| crystal | symmetry | case | theory | remark | result | experiment |
|---|---|---|---|---|---|---|
| Co-Pt-Ni compound Co$_3$Pt$_2$Ni$_3$ | Pm | under uniaxial strain of +1.5% in the [010] direction | EAM (force field) | - | elastic strain energy 1.191 meV atom⁻¹; uniaxial stress (+ tensile, − compressive) 2.126 GPa | - |
| ordered Hf$_{0.25}$Ti$_{0.75}$Si$_2$ | C222 | -3.6% equibiaxial strain in (001) | GGA-PBE | - | theoretical bandgap energy 0.00 eV | - |
| mercury monoxide | Imm2 | - | PBE+D3(BJ) | doubtful | theoretical density 10.28 g/cm^3; mean nearest-neighbour distance 2.169 Å; c-axis length 4.595 Å; smallest separation between any mercury atom and another atom 2.169 Å | a = 3.311, b = 5.526, c = 3.526 Å (diffraction, on the paper's own axes); HgO (montroydite, Pnma): density = 11.1 g/cm³ |
| lead germanide (Pb$_3$Ge$_7$) | Cm | - | GGA-PBE | - | E$_f$ 0.16 eV per atom | - |
| antifluorite dirubidium sulfide | Fm-3m | - | r²SCAN+D3(BJ) | - | ν$_{VRH}$ 0.319; longitudinal sound velocity v$_l$ (polycrystalline) 3.130 km s⁻¹; polycrystalline shear wave velocity 1.614 km s⁻¹; Debye temperature Θ$_D$ from the average sound velocity 159.7 K | - |
| Y2Ag3CrF12 | P3 | - | PBE+U | - | E$_f$ -2.96 eV per atom | - |
| Ni3PtSi4 | Pm | +1.2% uniaxial strain along [001] | r²SCAN | - | maximum distance from Si to its first-shell neighbors 2.753 Å; strain averaged over the two transverse directions -0.364 % | - |
| MoCrCN | P3m1 | -2% equibiaxial strain in (0001) | HSE | - | net spin moment 0.28 μ_B/atom | - |
| titanium(IV) oxide-II | - | under uniaxial strain of -1.5% in the [001] direction | r²SCAN | - | V/N 10.2 Å^3/atom | unstrained TiO2 (P42/mnm): volume = 10.39 Å³/atom (diffraction) |
| GeSi5N8 | I-4 | - | PBE0@PBE | - | theoretical bandgap energy 5.79 eV | - |
| metallic silver | R-3m | pressure: 4 GPa | r²SCAN | - | V/N 16.8 Å^3/atom | Ag (Fm-3m) at ambient pressure: volume = 17.05 Å³/atom (293 K, diffraction) |
| AlInO3 | R3c | - | LDA | - | harmonic mean of the directional hole effective masses 2.625 m₀ | - |
| Zr-Cu-Pb compound Zr$_5$CuPb$_3$ | P6$_3$/mcm | - | EAM (force field) | doubtful: it relaxed to a cell whose proportions differ from the given one's by over 8% | V/N 26.2 Å^3/atom | - |
| barium strontium ruthenium oxide (BaSr$_2$Ru$_3$O$_9$) | Cmmm | - | GGA-PBEsol | - | net spin moment 0.32 μ_B/atom | - |
| barium strontium titanium oxide (BaSr$_2$Ti$_3$O$_9$) | Cmmm | - | GGA-PBEsol | - | V/N 12.1 Å^3/atom | - |
| CrGeSeTe | R3m | - | MACE-MPA-0 (machine-learned potential) | - | second-order elastic constant C$_{44}$ 7.61 GPa; ν$_{VRH}$ 0.369; longitudinal sound velocity v$_l$ (polycrystalline) 3.330 km s⁻¹; polycrystalline shear wave velocity 1.519 km s⁻¹; Debye temperature Θ$_D$ from the average sound velocity 178.0 K | - |
| beryllium sulfide (BeS$_3$) | P-42$_1$m | - | WC | doubtful: it relaxed to a cell whose proportions differ from the given one's by over 8% | theoretical lowest direct bandgap 1.846 eV | - |
| CrI2 | P21 | +4.5% biaxial strain in the (010) plane, other dimensions held | HSE | - | theoretical bandgap energy 2.45 eV | - |
| gadolinium orthotantalate | P2/c | - | r²SCAN | - | lowest optical-branch frequency at the BZ center (negative for an imaginary mode) 106.5 cm^-1 | - |
| Cu$_3$TeS$_3$Cl | R3m | +1.6% equibiaxial strain in (0001) | GGA-PBE | - | (0001) out-of-plane strain -1.084 % | - |
| lutetium manganese gallium silicide (Lu$_3$Mn$_3$Ga$_2$Si) | P-6 | ferromagnetically ordered | PW91 | - | mean density of states in a window of roughly ±0.4 eV centred on E$_F$ 0.869 states/eV per atom; spin polarisation in the vicinity of the Fermi level -36.59 %; maximum site-projected spin moment 2.469 μ_B | - |
| HfNbCr2Mo4 | P4/mmm | using the HfNbW2Mo4 cell parameters | r²SCAN | doubtful: the average over energy may be far from the value at the Fermi level itself, and can even change the other way | mean density of states in a window of roughly ±0.2 eV centred on E$_F$ 0.732 states/eV per atom | - |
| SnSSe | - | 2D form | PET-OMat-S (machine-learned potential) | - | E$_f$ -0.36 eV per atom | - |
| Pb$_2$SiSe$_4$ | P2$_1$/c | -1.5% equibiaxial strain in (001) | GGA-PBEsol | - | V/N 27.4 Å^3/atom | unstrained Pb2SiSe4 (P21/c): volume = 27.97 Å³/atom (diffraction) |
| zirconium triselenide | P2$_1$/m | under uniaxial strain of +0.75% in the [100] direction | rev-vdW-DF2 | - | elastic strain energy 0.291 meV atom⁻¹; uniaxial stress (+ tensile, − compressive) 0.678 GPa | - |
| Ni-Fe compound NiFe | C2/m | +1.6% uniaxial deformation along [001], cell otherwise fixed | WC | - | mean density of states in a window of roughly ±0.2 eV centred on E$_F$ 0.888 states/eV per atom; mean carrier speed at the Fermi energy 3.008 10⁵ m/s; spin polarisation in the vicinity of the Fermi level -61.22 %; maximum site-projected spin moment 2.653 μ_B | unstrained Fe0.5Ni0.5 (alloy, Fm-3m): ordered moment = 2.6 μB (for Fe, neutron diffraction and magnetometry) |
| HgGeN$_2$ | P3m1 | - | PET-MAD-S 1.6 (machine-learned potential) | - | second-order elastic constant C$_{44}$ 48.90 GPa | - |
| cobalt ferrite | Fd-3m | - | SevenNet-0 (machine-learned potential) | - | V/N 11.2 Å^3/atom | - |
| CdLi$_2$SiS$_4$ | I-4 | under uniaxial strain of -1% in the [001] direction | GGA-PBE | - | lowest optical-branch frequency at the BZ center (negative for an imaginary mode) 87.71 cm^-1; mean electronic dielectric constant ε$_∞$ 4.624 | - |
| Cd7ZnSe8 | P3m1 | - | PET-OMat-S (machine-learned potential) | - | Hill-averaged shear modulus G$_H$ 15.85 GPa; Young's modulus (Voigt–Reuss–Hill average) 42.61 GPa; second-order elastic constant C$_{11}$ 66.31 GPa; second-order elastic constant C$_{12}$ 37.03 GPa; second-order elastic constant C$_{13}$ 31.23 GPa; second-order elastic constant C$_{33}$ 78.11 GPa | - |
| ordered MoS$_{0.5}$Te$_{1.5}$ | Imm2 | - | rev-vdW-DF2 | doubtful | harmonic mean of the directional hole effective masses 1.673 m₀ | - |
| GeSi2 | Imma | at 3 GPa | GGA-PBEsol | - | maximum distance from Si to its first-shell neighbors 2.381 Å; volumetric strain -3.196 % | - |